Computed values

rigid-ion Morse (force field) gives barium zirconate (No. 140) (remark: doubtful) a V/N of 15 A^3/atom. In experiments on BaZrO3 (Pm-3m), the volume is 14.73 Å³/atom (diffraction). PBE+D3(BJ) predicts that MoSeTe (No. 160) has a m_e* of 0.50 m0. PBE+D3(BJ) predicts that the (11-20) surface of GeSiCSn (No. 156) (3.7 Å film) (remark: doubtful: it includes the strain energy of another functional's geometry) has a surface energy γ of 1.0 J/m2. PET-OMAD-S (machine-learned potential) gives ordered In0.5Ga0.25Al0.25Sb0.375As0.625 (No. 8) a modulus of rigidity (Hill average) of 25.89 GPa, a Young's modulus (Voigt–Reuss–Hill average) of 66.71 GPa, a max. Γ phonon freq. (computed cell) of 332.6 cm⁻¹, an energy relative to the composition-weighted average of In2GaAlSb4 and In2GaAlAs4 in their R3m forms of 10.99 meV per atom, a Poisson's ratio (Voigt–Reuss–Hill average) of 0.288 and a H_V (empirical estimate) of 3.910 GPa. PBE predicts that the point defect Zr_Hf (site 1 of 2) in Hf4WC5 (No. 166) (1 in 12) has a density of states N(E) averaged over approximately E_F ± 0.4 eV of 0.184 states/eV per atom. MACE-MPA-0 (machine-learned potential) predicts that Sn2Ge2TeSe3 (Cm) has a V/N of 27 A^3/atom. PBEsol predicts that IrCoCu2Al4 (No. 99) has a cell parameter a of 2.946 Å and a cell parameter along the c axis of 11.64 Å. PBE gives the (100) surface of hafnium germanate (No. 119) (3.9 Å film) a mean distance to the closest neighbouring atom of 1.876 Å, a geometric slab thickness excluding atomic radii of 3.200 Å and a shortest interatomic distance d_min of 1.812 Å.